First-principles data

MnFe4F15 in #5 / a test of r2SCAN+U's magnetic order (no splitting calculated) / HSE06 mean altermagnetic band splitting 0.000 eV
ilmenite sodium metabismuthate in #148 / HSE06 / HSE06 bulk modulus 67 GPa / elastic shear modulus μ at the HSE06 level 30 GPa / E (HSE06) 78 GPa
half-Heusler LiGaSi / r2SCAN / theoretical density 3.52 g/cm^3 / signed distance to the hull of all other phases (positive above) 37 meV/atom / E_coh per atom 3.24 eV/atom
SOCl2 in P21/c / r2SCAN+D4 / formation energy from the elements -0.69 eV/atom
Sc4Ni5Bi4 in #215 / PBE / formation energy from the elements -0.50 eV/atom
K2LiScH6 in #225 / r2SCAN / calculated VBM–CBM gap 3.12 eV
Li3LaO in #129 / r2SCAN / theoretical density 2.52 g/cm^3 / signed distance to the hull of all other phases (positive above) 19 meV/atom / E_coh per atom 3.51 eV/atom / DOS at the Fermi level 0.47 per eV per atom
cubic lutetium digermanate / HSE06 / calculated smallest direct band-gap energy E_g,dir 5.49 eV / theoretical density 8.52 g/cm^3 / signed distance to the hull of all other phases (positive above) 6 meV/atom
K2Li2TiS4 in #132 / HSEsol / calculated smallest direct band-gap energy E_g,dir 3.23 eV / theoretical density 2.11 g/cm^3 / signed distance to the hull of all other phases (positive above) 4 meV/atom
C2N2S3 in Pnma / r2SCAN+D4 / volume 19.0 A^3/atom; vs expt.: volume 19.37 Å³/atom (diffraction)
Cs5K5Te2Se3 in #119 / PBE / theoretical density 3.10 g/cm^3 / signed distance to the hull of all other phases (positive above) 26 meV/atom / E_coh per atom 2.43 eV/atom
NaAlSe2 in I4/mcm / r2SCAN / magnetization M 0.00 μB/atom
ZrNiB4 in #65 / derived from the RPA on formation and cohesion (on PBEsol's orbitals) / negative of the RPA specific enthalpy of formation 1.751 kJ/g
Ti3SiC4 in #71 / r2SCAN / theoretical density 4.76 g/cm^3 / E_coh per atom 6.51 eV/atom / DOS at the Fermi level 0.36 per eV per atom
CaH2 in Fm-3m, gap: HSE06, wavelength: 589, thickness: 500 / r2SCAN+rVV10 with independent particles and HSE06's gap / IPA optical dielectric constant 3.46
Lu2Ni5Zn12 in #166 / r2SCAN / volume 14.1 A^3/atom
Sc2H in #164 / PBE / volume 16.3 A^3/atom
BaLa4Ir2Sn in #140 / PBE / formation energy from the elements -0.58 eV/atom
lanthanum diiodide in #164, NM calculation / r2SCAN+rVV10 / volume 39.8 A^3/atom; vs expt.: LaI2 (I4/mmm): volume 35.81 Å³/atom (diffraction)
caesium auride in #62 / r2SCAN+rVV10 / theoretical density 7.18 g/cm^3 / signed distance to the hull of all other phases (positive above) -20 meV/atom / E_coh per atom 2.62 eV/atom; vs expt.: CsAu (CsCl type, Pm-3m): density 7.065 g/cm³
LuCo4B in P6/mmm / r2SCAN / magnetization M 0.80 μB/atom; vs expt.: saturation moment per atom 0.357 μB
KHoO2 in R-3m / HSE06 (remark: 4f levels left out) / calculated VBM–CBM gap 5.60 eV
LiClO4·H2O in P1 / DD-RSH-CAM / offset of the lowest direct gap above the band gap calculated with DD-RSH-CAM 0.14 eV
PdSbO4 in #109 / r2SCAN / maximum local magnetic moment 0.66 μ_B / saturation magnetic polarisation J_s 0.17 T / absolute spin polarisation at the Fermi level 99 % / energy of the lowest non-ferromagnetic order relative to the ferromagnetic state 13 meV per magnetic atom